Computed values

When B2 FeRh (Pm-3m) is calculated with DFT (r2SCAN), the magnetic moment per atom is 2.20 Bohr magnetons per atom. Measurements on it find a saturation moment per atom of 1.85 μB (CsCl-type, polycrystal, 52.0 at.% Rh; high-temperature ferromagnetic phase, extrapolated to 0 K, magnetization).
We ran MACE-MPA-0 (machine-learned potential) on SnSi2O6 (C222) and found that its atomic volume is 16.5 Å^3/atom.
When Zr2Nb3N5 (R-3m) is calculated with DFT (PBE), the atomic volume is 11.3 Å^3/atom.
When B2NP (R3m) (under uniaxial strain of +2.4% in the [0001] direction) is calculated with GFN1-xTB (tight binding) (remark: without LO-TO splitting), the maximum zone-center phonon frequency (no LO-TO splitting) is 915 1/cm.
When ordered Hf0.8Ti0.2N (C2/m) (shear strain of +1.5% between the [010] and [001] directions) is calculated with DFT (PBE), the N(E) within ~0.2 eV of E_F is 0.368 states/eV per atom, the energy relative to the unstrained structure is 1.497 meV per atom and the shear stress τ is 2.829 GPa.
We ran DFT (r2SCAN) on WZr3Si4 (Pm) (remark: doubtful: it includes the strain energy of another functional's geometry) and found that its ΔE_f is -0.66 eV atom⁻¹.
When ZrRuBi (P-62m) (under 8 GPa pressure) is calculated with DFT (PBEsol), the N(E) within ~0.2 eV of E_F is 0.650 states/eV per atom.
We ran DFT (PBE) on TiSiC2 (R3m) (+2% uniaxial strain along [0001]) (remark: without LO-TO splitting) and found that its maximum zone-center phonon frequency (no LO-TO splitting) is 715 1/cm.
We ran optB88-vdW on ordered MoS1.5Se0.5 (P3m1) (under uniaxial strain of +0.5% in the [1-100] direction) and found that its calculated band gap E_g is 0.68 eV. In experiments on MoS1.5Se0.5 (alloy, P63/mmc), the optical gap is 1.79 eV (1 layer, photoluminescence).
We ran DFT-LDA on HfTe2 (P-3m1) and found that its N(E) within ~0.2 eV of E_F is 0.305 states/eV per atom, its mean Fermi speed is 5.536 10⁵ m/s, its G_Hill is 27.64 GPa, its Hill-averaged Young's modulus is 66.86 GPa, its C11 is 88.09 GPa and its C12 is 18.83 GPa.
We ran DFT (r2SCAN) on NaCuS (P4/nmm) and found that its atomic volume is 16.7 Å^3/atom.
When tetragonal MgF2 (Pnnm starting model) is calculated with GW (G0W0@LDA), the calculated band gap E_g is 12.14 eV. In experiments on it, the band gap is 12.2 eV.